First-principles data

LaPdSb (space group F-43m) by hybrid DFT (HSE06) => calculated direct band gap 1.339 eV, m_h* (harmonic average over directions) 0.166 m_0, G_H 37.64 GPa, modulus of elasticity (Hill average) 98.08 GPa, single-crystal elastic constant C11 145.3 GPa, single-crystal elastic constant C12 51.71 GPa
rock-salt BaTe (space group Fm-3m), +0.75% biaxial strain in the (001) plane by mTASK => calculated direct band gap 3.829 eV
β-KrF2 (space group P42/mnm), at 0.5 GPa by hybrid DFT (HSE06) => calculated direct band gap 5.000 eV
Br₂HK (space group R3̄m, #166), on the lattice of KHCl2 by DD-r2SCANH => calculated direct band gap 7.782 eV
AuInS₂ (space group R3̄m, #166), +2% uniaxial strain along [0001] by LAK => calculated direct band gap 1.684 eV
CuKMgSe₂ (space group P2/c, #13), at 4 GPa by HLE16 => calculated direct band gap 3.434 eV
AlN (space group Fm-3m), +3.6% shear strain between [110] and [001] by TPSSh => calculated direct band gap 6.505 eV [expt.: AlN (F-43m): smallest direct gap 5.93 eV (film, spectroscopic ellipsometry)]
SiBiSe3 (space group P-31m), on the lattice of SiBiTe3 by rVV10 => calculated direct band gap 0.320 eV